Simulation summary

We ran PET-OMat-S+D3(BJ) (machine-learned potential) on GaAlN₂ (Cm) and found that its volume per atom is 11.0 Å3/atom. When a (010)-oriented YIn₂Cu₃O₆ surface (C2/m) (10.1 Å thick layer) is calculated with DFT-PBEsol, the average nearest-neighbor distance is 1.896 Å, the film thickness measured between the outermost atomic centers is 8.488 Å and the smallest interatomic separation is 1.799 Å. When a neutral Mo vacancy (next to 3 Se and 3 Te) in Mo2Se3Te (P3m1) (24-atom cell) is calculated with PBE+D3(BJ) (remark: doubtful: the moment doesn't fit the electron count, so bands are partly filled on this k-mesh), the total spin magnetic moment of the cell is 0.734 μB and the largest local magnetic moment (spin contribution) is 0.078 μB. We ran vdW-DF-cx on a (010)-oriented CoPtNi surface (Imm2) (3.6 Å thick layer) and found that its work function φ is 4.84 eV. When RuIr3Si8 (Cmmm) is calculated with MACE-MPA-0 (machine-learned potential), the E_f is -0.45 eV atom⁻¹. We ran DFT-r2SCAN on Pt₂Ni₂SiGe₃ (Pm) and found that its cell parameter a is 5.494 Å, its lattice parameter b is 3.566 Å and its length of lattice vector c is 5.986 Å. When a free-standing 2D crystal of MnPtSeS₃ is calculated with MACE-MPA-0 (machine-learned potential), the E_f is -0.41 eV atom⁻¹. In the lab, Ge (Fd-3m) shows a volume of 22.64 Å³/atom (298 K, diffraction). When Ge (Ia-3) is calculated with DFT-PBE, the volume per atom is 22.0 Å3/atom. When the (001) surface of Ta3N5 (Cmcm) (5.2 Å film) is calculated with DFT-PBE, the average nearest-neighbor distance is 1.942 Å, the film thickness measured between the outermost atomic centers is 4.187 Å and the smallest interatomic separation is 1.886 Å. We ran PET-OMAD-S+D3(BJ) (machine-learned potential) on MgZnSe₂ (R3m) and found that its modulus of rigidity (Hill average) is 18.38 GPa, its E_VRH is 49.80 GPa, its C11 is 87.57 GPa, its C12 is 44.20 GPa, its C13 is 38.85 GPa and its C33 is 97.08 GPa. We ran optB88-vdW on Mo substituting for V in A15 V3Si (Pm-3n) (1 in 24) (remark: doubtful: it includes the strain energy of another functional's geometry) and found that its ΔE_sub is -0.01 eV. We ran optB88-vdW on a neutral Mo vacancy in beta-MoSi2 (P6222) (27-atom cell, Mo-rich) (remark: doubtful: it includes the strain energy of another functional's geometry) and found that its E_form is 2.55 eV.